Computed values

LaPt₅ (space group P6/mmm) by DFT-PBEsol → density 16.85 g/cc, mean nearest-neighbor separation 2.755 Å, lattice parameter along the a axis 5.380 Å, lattice parameter c 4.379 Å, La-site bond length averaged over the 18 nearest neighbours 3.348 Å [expt.: a = 5.393, c = 4.388 Å]